Simulation summary

DFT (r2SCAN) run on CoPtPdCu [F-43m] finished: net spin moment = 0.7 μB per atom
HSEsol run on orthorhombic CdO4Pb2Zn [Imm2, no. 44], pressure: 7.5 GPa finished: calculated minimum direct band gap = 2.111 eV
CHGNet 0.3.0 (machine-learned potential) run on CGaV2 MAX phase, biaxially strained by +2% in the (0001) plane finished: volume = 12 Å^3/atom
r²SCAN+rVV10 run on hexagonal ordered Ga0.5Al0.5Se [P-6m2, no. 187] finished: directionally averaged hole effective mass (harmonic mean) = 0.390 m_0, median optical transition energy E_med = 5.390 eV
rev-vdW-DF2 run on rhombohedral Al3B4N4P3 [R3m, no. 160] finished: near-Fermi-level density of states (DOS, window half-width ≈ 0.4 eV) = 0.092 states/eV per atom
RPA@PBEsol run on orthorhombic C4MoSi3 [Pmm2, no. 25], ordered, space group Pm (remark: doubtful: it includes the strain energy of another functional's geometry) finished: total energy with respect to the Pmm2-ordered phase = 0.101 meV atom⁻¹
DFT (PBEsol) run on monoclinic C5Mo2Ta2Zr [C2/m, no. 12], biaxially strained by +3% in the (100) plane finished: near-Fermi-level density of states (DOS, window half-width ≈ 0.2 eV) = 0.252 states/eV per atom, E_strained − E_unstrained = 34.01 meV atom⁻¹, average in-plane stress (tensile positive) = 15.94 GPa
vdW-DF-C09 run on 2H-AlCuO2 [P6_3/mmc, no. 194], under uniaxial strain of +0.8% in the [11-20] direction finished: E_strained − E_unstrained = 0.564 meV atom⁻¹, longitudinal stress in uniaxial tension (+) or compression (−) = 2.183 GPa
hybrid DFT (HSE06) run on tetragonal AgNaS4SnZn [I-4, no. 82], +3% biaxial strain in (100), no Poisson relaxation finished: calculated energy gap = 1.9 eV
TASK run on C8H8OS2 [P-1] (remark: doubtful: the cell may not be fully relaxed) finished: effective mass of electrons = 5.21 m_0
DFT (r2SCAN) run on MnAu9Cu2 [P4/mmm] finished: cell parameter a = 4.067 Å, lattice parameter c = 11.94 Å, calculated density = 16.43 g/cm³, average nearest-neighbor distance ⟨dNN⟩ = 2.832 Å, min. Cu–1NN distance = 2.810 Å, d_max from Cu to its first coordination shell = 2.876 Å
DFT (r2SCAN) run on monoclinic GeO4Pb2 [P2_1/c, no. 14] finished: enthalpy of formation = -1.5 eV/atom
PBEsol+DMFT run on CuZrF6 [P-1] finished: maximum PM-phase persistent d-shell moment = 0.960 μ_B, largest instantaneous d-shell magnetic moment = 0.982 μ_B
hybrid DFT (HSE06) run on monoclinic C4MoSiTi2 [C2/m, no. 12] finished: volume = 10 Å^3/atom
DFT (r2SCAN) run on orthorhombic CoMnV6 [Cmmm, no. 65], ordered, space group Cmmm finished: near-Fermi-level density of states (DOS, window half-width ≈ 0.4 eV) = 0.851 states/eV per atom, total energy with respect to the P4/mmm-ordered phase = -0.341 meV atom⁻¹
DFT (PBEsol) run on Ru2Co5 [R-3m] finished: net spin moment = 1.1 μB per atom
hybrid DFT (HSE06) run on wurtzite BP [P63mc], +2.25% shear strain between [1-100] and [11-20] finished: calculated energy gap = 1.5 eV [measured: unstrained BP (adamantine, F-43m): band gap = 2.0 eV (300 K)]
HSE03+SOC run on tetragonal S2W3 [I4/mmm, no. 139] finished: calculated energy gap = 0.0 eV
r²SCAN+rVV10 run on monoclinic C2H12B2N2 [P2_1/c, no. 14] finished: cell parameter a = 4.497 Å, lattice constant b = 6.697 Å, lattice parameter c = 9.608 Å, calculated density = 1.110 g/cm³, average nearest-neighbor distance ⟨dNN⟩ = 1.113 Å, conventional unit-cell parameter β = 117.6 deg [measured: a = 4.576, b = 6.811 Å (single crystal, 100 K, single-crystal diffraction, on the paper's own axes)]
r²SCAN+D3(BJ) run on triclinic C8H6F3NO [P-1, no. 2] (remark: doubtful: two programs disagree under rVV10) finished: lattice parameter c = 11.26 Å
DFT (PBEsol) run on orthorhombic MgO4V2 [Cmcm, no. 63] (remark: not the ground state) finished: net spin moment = 0.5 μB per atom
hybrid DFT (HSE06) run on orthorhombic AlAs6Ga3In2 [C222, no. 21], biaxially strained by -1.5% in the (001) plane finished: volume = 24 Å^3/atom
DFT-LDA run on monoclinic P2SSeTe [C2/m, no. 12] (remark: doubtful: it includes the strain energy of another functional's geometry) finished: enthalpy of formation = 0.0 eV/atom
DFT-LDA run on AuCu [Pm-3m], -2.4% biaxial strain in the (001) plane finished: near-Fermi-level density of states (DOS, window half-width ≈ 0.2 eV) = 0.308 states/eV per atom, ⟨vF⟩ = 10.50 10⁵ m/s